Ti2Au4Ni2B (No. 139) by SevenNet-l3i5 (machine-learned potential) (remark: without LO-TO splitting) → highest-frequency Γ mode without LO–TO splitting 651 cm⁻¹
AgNCO (No. 11), uniaxial strain ∥ [100]: -3% by HSE06+D3 (remark: without LO-TO splitting) → highest-frequency Γ mode without LO–TO splitting 2308 cm⁻¹; vs experimental value: unstrained AgNCO (P21/m): highest zone-centre phonon 2152 cm⁻¹ (powder, FT-IR absorption)
CaMg2CdO4 (No. 65), biaxial ε∥ = +1.5%, (001) plane by r2SCAN (remark: without LO-TO splitting) → highest-frequency Γ mode without LO–TO splitting 571 cm⁻¹
MgZrIrGa (No. 216) by PBEsol (remark: without LO-TO splitting) → highest-frequency Γ mode without LO–TO splitting 314 cm⁻¹
quartz (SiO2) (No. 154), uniaxial strain ∥ [0001]: +1% by PBEsol (remark: without LO-TO splitting) → highest-frequency Γ mode without LO–TO splitting 1137 cm⁻¹; vs experimental value: unstrained SiO2 (P3221): highest zone-centre phonon 1157 cm⁻¹ (1.5 K, infrared reflectivity fit)
SrZnC2O6 (R-3), +1.5% biaxial strain in the (10-10) plane, other dimensions held by PBEsol (remark: without LO-TO splitting) → highest-frequency Γ mode without LO–TO splitting 1391 cm⁻¹
Ba2AgO2Br (R-3m) by PBEsol (remark: without LO-TO splitting) → highest-frequency Γ mode without LO–TO splitting 545 cm⁻¹
CdB2GeO6 (No. 148) by PBEsol (remark: without LO-TO splitting) → highest-frequency Γ mode without LO–TO splitting 1229 cm⁻¹
Ba2MgS3 (No. 71) by MACE-MPA-0 (machine-learned potential) (remark: without LO-TO splitting) → highest-frequency Γ mode without LO–TO splitting 238 cm⁻¹
Mg3CuNi2In3 (No. 189) by PBEsol (remark: without LO-TO splitting) → highest-frequency Γ mode without LO–TO splitting 286 cm⁻¹
CsRb2PF6 (No. 146) by CAM-B3LYP (remark: without LO-TO splitting) → highest-frequency Γ mode without LO–TO splitting 738 cm⁻¹
ordered In0.6Ga0.4Bi (No. 160) by PET-OMAD-S (machine-learned potential) (remark: without LO-TO splitting) → highest-frequency Γ mode without LO–TO splitting 166 cm⁻¹
CdCoNiPb (No. 216), in the unit cell of CdRhNiPb by HSE06 (remark: without LO-TO splitting) → highest-frequency Γ mode without LO–TO splitting 165 cm⁻¹
HgZn3STe3 (P3m1) by Stillinger-Weber (force field) (remark: without LO-TO splitting) → highest-frequency Γ mode without LO–TO splitting 398 cm⁻¹
Ag2HgSnSTe3 (No. 8) by LDA (remark: without LO-TO splitting) → highest-frequency Γ mode without LO–TO splitting 289 cm⁻¹
BaCuP (No. 109) by r2SCAN (remark: without LO-TO splitting) → highest-frequency Γ mode without LO–TO splitting 287 cm⁻¹
Nb2GaC MAX phase (No. 194), biaxial ε∥ = +2.4%, (10-10) plane by CHGNet 0.3.0 (machine-learned potential) (remark: without LO-TO splitting) → highest-frequency Γ mode without LO–TO splitting 354 cm⁻¹
AlZnSn (No. 186) by PBEsol (remark: without LO-TO splitting) → highest-frequency Γ mode without LO–TO splitting 215 cm⁻¹
Ba2V3O9 (No. 4), biaxial ε∥ = +1%, (001) plane by PBEsol (remark: without LO-TO splitting) → highest-frequency Γ mode without LO–TO splitting 909 cm⁻¹
Ba2Tl2O5 (Ima2) by N12 (remark: without LO-TO splitting) → highest-frequency Γ mode without LO–TO splitting 546 cm⁻¹
Ba2SrS3 (Immm) by r2SCAN (remark: without LO-TO splitting) → highest-frequency Γ mode without LO–TO splitting 214 cm⁻¹
BaZnGe (P63/mmc) by r2SCAN (remark: without LO-TO splitting) → highest-frequency Γ mode without LO–TO splitting 190 cm⁻¹
B2 NiAl (No. 221), +6.75% [001]/[110] shear strain by EAM (force field) (remark: without LO-TO splitting) → highest-frequency Γ mode without LO–TO splitting 366 cm⁻¹
ordered In0.6Al0.4As (No. 160), uniaxial strain ∥ [0001]: +3% by MACE-MPA-0 (machine-learned potential) (remark: without LO-TO splitting) → highest-frequency Γ mode without LO–TO splitting 321 cm⁻¹